Calculated properties

revTPSS gives MnB4 [P2_1/c, No. 14] a volume of 7.1 Å³/atom. When MnB4 (C2/m) is measured, the volume is 7.33 Å³/atom (diffraction).
r2SCAN+D4 predicts that Ba3Bi2TeO9 [P-3c1] has a volume of 16.4 Å³/atom. When it is measured, the volume is 16.41 Å³/atom (diffraction).
r2SCAN predicts that Cs3Sb2I9 [P-3m1] has a volume of 47.5 Å³/atom. When Cs3Sb2I9 (P-3m1) is measured, the volume is 46.04 Å³/atom (diffraction).
r2SCAN+D3 predicts that Na2In2SiS6 [Cc, No. 9] has a volume of 24.4 Å³/atom. As measured, Na2In2SiS6 (Cc) has a volume of 24.43 Å³/atom (293 K, diffraction).
HSEsol gives 1:2 ordered perovskite Ba3MgTa2O9 a volume of 13.3 Å³/atom. When it is measured, the volume is 13.65 Å³/atom (diffraction).
rVV10 gives K2CrO4 [Pnma, No. 62] a volume of 16.5 Å³/atom. As measured, it has a volume of 16.84 Å³/atom (diffraction).
vdW-DF3-opt2 predicts that CrP4 [C2/c, No. 15] has a volume of 14.8 Å³/atom.
PBE0 gives CeB4 [P4/mbm, No. 127] a volume of 10.2 Å³/atom. Experiment gives CeB4 (P4/mbm) a volume of 10.64 Å³/atom (diffraction).
PBEsol gives melilite-type Sr2MgSi2O7 a volume of 13.8 Å³/atom. As measured, it has a volume of 13.81 Å³/atom (293 K, diffraction).
PBE+D3 gives YNiGe3 [Cmmm] a volume of 17.6 Å³/atom.
rev-vdW-DF2 gives CdI2-type HfTe2 a volume of 29.9 Å³/atom.
revTPSS gives CsCl-type ScPt a volume of 17.5 Å³/atom. As measured, it has a volume of 17.48 Å³/atom (diffraction).
rev-vdW-DF2 gives alpha-CaB4O7 a volume of 9.9 Å³/atom.
r2SCAN+D3 gives Ca2AlNbO6 [P2_1/c, No. 14] a volume of 10.9 Å³/atom.
HSE06 gives tetragonal perovskite BaTiO3 a volume of 12.9 Å³/atom. In experiments on it, the volume is 12.86 Å³/atom (diffraction).
r2SCAN gives rock-salt YbP a volume of 22.0 Å³/atom. Measurements on it find a volume of 21.39 Å³/atom (diffraction).